DFT results

| compound | space group | system | method | remark | result | expt. |
|---|---|---|---|---|---|---|
| Pd-Ni compound PdNi | R-3m | (10-11) face, t_film = 4.6 Å | DFT (r2SCAN) | - | calculated band-gap energy 0.00 eV | - |
| In4TeSeS2 | Cm | atomically thin sheet, layer number N = 1 | DFT-LDA | - | directional harmonic mean hole mass ⟨1/m_h*⟩⁻¹ 0.258 mₑ | - |
| hexagonal TiB2 | - | neutral Ti-site vacancy, 24-atom simulation cell | DFT (PBE) | - | mean density of states in a window of roughly ±0.4 eV centred on E_F 0.194 states/eV per atom | - |
| alpha-GaTe | - | - | HSE06@PBE | - | calculated band-gap energy 1.58 eV | band gap 1.7 eV (monoclinic) |
| Mg-Pb compound MgPb | Pmma | (100) face, t_film = 10.7 Å | PBE+D3(BJ) | doubtful: it includes the strain energy of another functional's geometry | surface energy σ 0.58 J m-2 | - |
| Ge2CSi7 | Cm | - | PET-OMAD-S (machine-learned potential) | - | K_0 96 GPa | - |
| AlB5N6 | Cm | - | rVV10 | - | cell length a 13.09 Å; unit-cell edge length b 2.598 Å; cell parameter along the c axis 7.110 Å | - |
| W2Te3S | - | atomically thin sheet | hybrid DFT (HSE06) | - | calculated band-gap energy 1.48 eV | - |
| yttrium tantalum niobium oxide Y2TaNbO8 | P2 | - | DFT (PBE) | - | average distance from Y to its 8 nearest neighbors 2.386 Å | - |
| K2TaNbO6 | P4/mmm | neutral O vacancy (next to 2 Ta), 40-atom cell, from the pure elements | DFT (r2SCAN) | doubtful | E_form 6.29 eV | - |
| hafnium oxide HfO2 | - | (100) surface slab, approximately 9 Å thick, with Sn on the outermost Hf sites | DFT (PBEsol) | - | ionization potential (IP) 5.38 eV | - |
| rock-salt HfN | Fm-3m | - | DFT (PBE) | - | Hill-averaged Poisson ratio 0.258; longitudinal sound velocity v_l (polycrystalline) 5.874 km/s; transverse acoustic velocity v_T in polycrystalline form 3.357 km/s; θ_D from elastic constants 488.4 K | Poisson's ratio 0.28 (sound velocity), Debye temperature 291 K (NaCl type, 298 K, diffraction, X-ray Debye-Waller factors) |
| tantalum oxide Ta2O5 | Cmmm | (010) face, t_film = 19.5 Å | r2SCAN+rVV10 | - | calculated minimum vertical band gap 2.355 eV | bulk Ta2O5 (Amm2): band gap 4.0 eV (powder, diffuse reflectance) |
| Ga2CS | R3m | - | GLLB-SC | - | average electron effective mass 0.15 mₑ | - |
| (11-20) Ca2SbBr surface | P-6m2 | t_film = 5.3 Å | HSE06@PBE | - | calculated band-gap energy 2.12 eV | - |
| Pt-Al compound Pt2Al3 | - | (10-10) surface slab, approximately 11 Å thick, with Ga on the outermost Al sites | DFT (PBE) | - | work function Φ 4.74 eV | - |
| SiGe2N4 | P21/m | - | HSE03 | - | calculated max. energy gap near E_F 3.960 eV; calculated E_gap (HOMO-LUMO) 3.960 eV | - |
| In2AlP2Sb | P3m1 | - | PBE+D4 | - | mean density of states in a window of roughly ±0.4 eV centred on E_F 0.083 states/eV per atom | - |
| CaBe2CS | P3m1 | - | GLLB-SC | - | directional harmonic mean hole mass ⟨1/m_h*⟩⁻¹ 0.546 mₑ | - |
| 4H-Au | - | - | DFT (PBEsol) | - | mean density of states in a window of roughly ±0.2 eV centred on E_F 0.293 states/eV per atom; avg. Fermi velocity v_F 13.01 10⁵ m/s | - |
| TaSiC2 | P63mc | - | DFT (PBE) | - | volume 12.5 Å³ per atom | - |
| platinum nickel germanide PtNiGe2 | Pmn21 | (100) face, t_film = 5.3 Å | DFT (PBEsol) | doubtful: it includes the strain energy of another functional's geometry | surface energy σ 1.58 J m-2 | - |
| (001) scheelite-type SrMoO4 surface | - | t_film = 9.1 Å | DFT (PBE) | - | average nearest-neighbor distance 1.915 Å; geometric slab thickness excluding atomic radii 7.966 Å; shortest interatomic distance 1.764 Å | - |
| In2TeSe | P63mc | sheet, 3 layers | hybrid DFT (HSE06) | doubtful | EA 4.04 eV | - |
| ScIn3O6 | R3 | - | MACE-MPA-0+D3(BJ) (machine-learned potential) | - | formation enthalpy -2.27 eV atom⁻¹ | - |
| Pt-Ni compound PtNi3 | C2/c | (001) face, t_film = 3.7 Å | DFT (PBE) | - | total magnetic moment per atom 0.68 μB per atom | - |
| iron oxide FeO | P42/mmc | - | DFT (PBEsol) | not the ground state | total magnetic moment per atom 1.02 μB per atom | - |
| Zr2CN | P4/mmm | (110) surface, 11.5 Å film | r2SCAN+SOC | - | mean density of states in a window of roughly ±0.2 eV centred on E_F 0.225 states/eV per atom | - |
| Ag-Pd compound Ag3Pd | Pm-3m | neutral Pd-site vacancy, 32-atom simulation cell | WC | - | mean density of states in a window of roughly ±0.4 eV centred on E_F 0.293 states/eV per atom | - |
| HfVTe4 | P2/m | - | DFT (PBE) | - | total magnetic moment per atom 0.23 μB per atom | - |
| InGaAsSb | P3m1 | (11-20) surface, 8.6 Å film | DFT (PBEsol) | - | ionization potential (IP) 4.90 eV | - |
| (010) Cd4SeTe3 surface | Cm | t_film = 6.9 Å | DFT (PBEsol) | doubtful: it includes the strain energy of another functional's geometry | surface energy σ 0.33 J m-2 | - |